Simulation summary

At the MACE-MPA-0 (machine-learned potential) level, InTi5 [P-6m2, no. 187] (at 10 GPa) (remark: without LO-TO splitting) shows a maximum zone-center phonon frequency (no LO-TO splitting) of 245 cm-1. According to rVV10, Zr2Sn2PtS10 [P-3m1, no. 164] (at 1 GPa) (remark: without LO-TO splitting) has a maximum zone-center phonon frequency (no LO-TO splitting) of 344 cm-1. At the r²SCAN level, zinc-blende CdS [F-43m] (remark: without LO-TO splitting) shows a maximum zone-center phonon frequency (no LO-TO splitting) of 228 cm-1. Measurements on CdS (F-43m) find a highest zone-centre phonon of 246 cm⁻¹ (film, 4.1 nm, 100 K, in situ resonant Raman). At the r²SCAN level, thortveitite (Sc2Si2O7) [C2/m, no. 12] (+1.5% (100) biaxial strain) (remark: without LO-TO splitting) shows a maximum zone-center phonon frequency (no LO-TO splitting) of 1157 cm-1. According to r²SCAN, W5Ag [Cmmm, no. 65] (+2% (001) biaxial strain) (remark: without LO-TO splitting) has a maximum zone-center phonon frequency (no LO-TO splitting) of 202 cm-1. According to rVV10, GeAs2Te4 [R-3m, no. 166] (+2.4% (0001) biaxial strain, out-of-plane dimension fixed) (remark: without LO-TO splitting) has a maximum zone-center phonon frequency (no LO-TO splitting) of 169 cm-1. At the r²SCAN level, A15 Cr3Pt (at 1.5 GPa) (remark: without LO-TO splitting) shows a maximum zone-center phonon frequency (no LO-TO splitting) of 259 cm-1. At the r²SCAN level, wurtzite BeO [P63mc, no. 186] (-1% (10-10) biaxial strain) (remark: without LO-TO splitting) shows a maximum zone-center phonon frequency (no LO-TO splitting) of 900 cm-1. Measurements on unstrained BeO (bromellite, P63mc) find a highest zone-centre phonon of 1097 cm⁻¹ (Raman).